Computed values

SbGaF6 in R-3
functional: HSE06
electron effective mass: 0.63 electron masses

FePd2Rh in I-4m2
functional: LDA
magnetic moment: 0.87 μB per atom

PbPr2Sc2O7 in I4/mmm, no. 139
functional: BEEF-vdW
magnetic moment: 0.33 μB per atom

MoIr2Co in Ama2, no. 40, +3% uniaxial strain along [100]
functional: PET-OMat-S (machine-learned potential)
energy relative to the unstrained cell: 16.26 meV/atom
uniaxial stress, positive in tension: 12.46 GPa

ScPt2Pb in Cmcm, no. 63
functional: r2SCAN
density of states within about 0.2 eV of the Fermi level: 0.451 states/eV per atom

Ti3Pd5 in P4/mmm, no. 123, at 20 GPa
functional: HSE06
density of states within about 0.2 eV of the Fermi level: 0.436 states/eV per atom

CaBeAsH in P3m1, on the lattice of CaBePH
functional: PBEsol
hole mass (harmonic mean over directions): 0.330 m_e
shear modulus (Hill average): 67.14 GPa
Young's modulus (Hill average): 161.4 GPa
elastic constant C11: 221.3 GPa
elastic constant C12: 59.28 GPa

Sn6S5 in C2/m, no. 12
functional: PBEsol
density of states within about 0.4 eV of the Fermi level: 0.299 states/eV per atom

TiPdNi4 in F-43m, no. 216
functional: LDA
density of states within about 0.2 eV of the Fermi level: 1.080 states/eV per atom

tungsten diarsenide in C2/m, no. 12
functional: HSE06
formation energy: 0.52 eV per atom

LaCrC2 in Amm2, no. 38, at 2 GPa
functional: rSCAN
density of states within about 0.2 eV of the Fermi level: 0.321 states/eV per atom
mean Fermi velocity: 4.015 10⁵ m/s
spin polarisation near the Fermi level: 21.15 %
largest spin moment on one atom: 1.844 μB

MgZn4Se4Te in Imm2, -3.6% biaxial strain in the (001) plane, other dimensions held
functional: HSE06
calculated band gap: 2.42 eV

Hf6VSb2 in P-62m, no. 189, at 3 GPa
functional: r2SCAN
density of states within about 0.2 eV of the Fermi level: 0.713 states/eV per atom

C8H6N2O2Se4 in P-1, no. 2, on the lattice of C8H6N2O2S4
functional: PBEsol
calculated smallest direct gap: 0.554 eV

Ti6AlGa2N3 in C2/m, no. 12
functional: PET-MAD-S 1.6 (machine-learned potential)
remark: without LO-TO splitting
highest zone-center phonon: 598 cm⁻¹

TiMoN2 in P63/mmc, no. 194
functional: PET-OMat-S (machine-learned potential)
volume: 9.9 Å³ per atom

AlGa4NAs4 in R3m, no. 160
functional: WC
remark: doubtful: it includes the strain energy of another functional's geometry
formation energy: -0.29 eV per atom

Zn5SeTe4 in I-4, no. 82
functional: r2SCAN
volume: 27.3 Å³ per atom

TeAsBr in P21/m, no. 11
functional: LDA
hole mass (harmonic mean over directions): 0.856 m_e

MoTlF6 in R-3
functional: PBEsol
remark: doubtful
lattice constant c: 16.45 Å
measured: c = 7.885 Å (powder XRD)

willemite-type zinc germanate, -1% uniaxial strain along [0001]
functional: HSE06
calculated band gap: 4.05 eV
measured: unstrained Zn2GeO4 (R-3): band gap 4.68 eV

Sr4PBiS in I4mm, no. 107, at 1 GPa
functional: PBEsol
hole mass (harmonic mean over directions): 0.425 m_e

ScPd2Ga7 in I4/mmm
functional: PBEsol
density of states within about 0.2 eV of the Fermi level: 0.273 states/eV per atom

Ga2Al2PAs3 in P3m1, +1% uniaxial strain along [0001]
functional: PBEsol
hole mass (harmonic mean over directions): 0.184 m_e
energy relative to the unstrained cell: 0.981 meV/atom
uniaxial stress, positive in tension: 1.419 GPa

AuGaSe2 in Ibam
functional: r2SCAN+D3(BJ)
formation energy: -0.25 eV per atom

SbSe2 in C2/m, +2% biaxial strain in the (001) plane
functional: r2SCAN+D3(BJ)
volume: 29.1 Å³ per atom

AuS2Cl in C2221, no. 20, +1% uniaxial strain along [100]
functional: HSE06+D3
calculated band gap: 1.71 eV

KMnF2Cl2 in P4/mmm, no. 123
functional: r2SCAN
magnetic moment: 0.67 μB per atom

Hf2ZrCo in Cmc21, no. 36
functional: HISS
volume: 19.7 Å³ per atom

Cr7Ga in I4/mmm, no. 139
functional: PBEsol
remark: doubtful
elastic constant C13: 94.48 GPa
elastic constant C33: 345.4 GPa
elastic constant C44: 113.7 GPa
largest spin moment on one atom: 1.114 μB
Poisson's ratio (Hill average): 0.172
longitudinal speed of sound in a polycrystal: 6.091 km/s

GeTiO3 in P4mm, no. 99, at 8 GPa
functional: AM05
remark: doubtful
electron effective mass: 0.96 electron masses

Nb2S3Te, sheet, +1.6% uniaxial strain along a shortest lattice vector
functional: WC
density of states within about 0.2 eV of the Fermi level: 0.808 states/eV per atom